GeSiO₄ (C2), +2.4% biaxial strain in the (001) plane, other dimensions held
functional: LDA
remark: doubtful
hole effective mass mh* harmonically averaged over directions: 3.248 m0

AuCu₃OS (R3m), on the lattice of AgCu3OS
functional: HSE06
calculated smallest direct gap: 1.137 eV

SnGeS2TeSe, sheet, +2% uniaxial strain in its plane, at right angles to a shortest lattice vector
functional: PBE+rVV10L
workfunction: 5.28 eV

AlBN2 (P-4m2), -2.4% biaxial strain in the (001) plane
functional: HSE06@PBE
calculated energy gap: 4.53 eV

Sc₂InAl₂N₅ (C2/m)
functional: PBE
remark: doubtful: it includes the strain energy of another functional's geometry
formation energy: -1.26 eV atom⁻¹

PbSi3C2Ge2 (P3m1), on the lattice of HfSi3C2Ge2
functional: r2SCAN
calculated energy gap: 0.00 eV

Mn₂TlS₂ (I4/mmm)
functional: PET-OMat-S (machine-learned potential)
remark: doubtful: it relaxed to a cell whose proportions differ from the given one's by over 8%
C44: 11.10 GPa
Poisson's ratio (Hill): 0.294
longitudinal acoustic velocity (polycrystalline average): 2.890 km/s
polycrystalline shear wave velocity: 1.560 km/s
ΘD (elastic): 194.2 K

Mn2FeNi (P4/mmm), -0.75% uniaxial strain along [110]
functional: PBE
cell volume per atom: 11.8 Å³/atom

TiSi (Cmmm), +1.5% uniaxial strain along [001], other dimensions held
functional: PBE
remark: without LO-TO splitting
highest-frequency Γ mode without LO–TO splitting: 337 1/cm

PbGeO₂ (P4/nmm)
functional: vdW-DF-cx
remark: doubtful: it includes the strain energy of another functional's geometry
formation energy: -1.19 eV atom⁻¹

LiNbWO₆ (R3)
functional: PBE
cell volume per atom: 12.2 Å³/atom
experimental value: LiNbWO6 (P-421m): volume 11.29 Å³/atom (diffraction)

ErNi4In (F-43m)
functional: PBEsol
remark: doubtful
magnetic moment per atom: 0.49 μB per atom

FeCoPdNi (P4mm)
functional: LDA
remark: doubtful
average vF: 2.306 10⁵ m/s

Sr₆N₂BiSb (Fm3̄m)
functional: PET-OMAD-S (machine-learned potential)
arithmetic mean of the Voigt and Reuss shear moduli: 43.68 GPa
Hill-averaged Young's modulus: 102.1 GPa
C11: 113.0 GPa
C12: 20.45 GPa
C44: 42.02 GPa
Poisson's ratio (Hill): 0.169

thortveitite-type In₂Ge₂O₇ (C2/m), +0.5% uniaxial strain along [001]
functional: PBEsol
total energy per atom referenced to zero strain: 0.136 meV/atom
tension-positive uniaxial stress: 0.666 GPa

Ti₂N₂O (Cc)
functional: HSE06
calculated smallest direct gap: 2.473 eV

WMoCo₅Ir (Amm2)
functional: PET-OMat-S (machine-learned potential)
formation energy: -0.13 eV atom⁻¹

LiBr, sheet
functional: HSE06
calculated smallest direct gap: 6.638 eV

NbWSi4 (C2/m), +2.25% biaxial strain in the (100) plane, other dimensions held
functional: PBE
average DOS within approximately ±0.2 eV of the Fermi level: 0.274 states/eV per atom
total energy per atom referenced to zero strain: 18.97 meV/atom
avg. in-plane stress (+ = tension): 9.239 GPa

Li4Cu4PAs3 (Amm2)
functional: MACE-MPA-0 (machine-learned potential)
cell volume per atom: 15.4 Å³/atom

Hf₂ZrTiO₈ (P4̄2m)
functional: PBEsol
remark: doubtful
effective mass of electrons: 1.90 m0

ZrMnCoAl (F-43m)
functional: rSCAN
density of states at the Fermi level: 0.179 states/eV per atom
average vF: 5.454 10⁵ m/s
degree of spin polarisation around EF: 98.28 %
maximum local spin moment: 3.786 Bohr magnetons

CuAlCl₂Br₂ (Cm)
functional: LDA
remark: without LO-TO splitting
highest-frequency Γ mode without LO–TO splitting: 373 1/cm

Ge₂SSe, nanosheet, +1.2% biaxial strain in its plane
functional: revTPSS
hole effective mass mh* harmonically averaged over directions: 0.378 m0